Computed values

GaMg$_2$NaTe$_4$ [I$\bar{4}$, no. 82] / r2SCAN+rVV10 / K$_0$: 35 GPa
Al$_3$BaLiN$_4$ [Cm, no. 8] / an estimate of Ce³⁺'s light (PBEsol ΔSCF and a learned potential's force constants, scaled to measurement) / estimated Ce³⁺ 5d→4f emission energy: 2.21 eV
MgS [F-43m] / HSE06 with spin-orbit coupling / HSE06 direct–fundamental gap difference including SOC: 0.00 eV / E$_g$(HSE06) − E$_g$(HSE06+SOC): 0.03 eV
Ba$_3$NF$_3$ [P2$_1$/m, no. 11], (40$\bar{1}$)-oriented surface / r²SCAN (remark: perhaps lowered by a distortion) / γ$_{surf}$: 0.27 J/m^2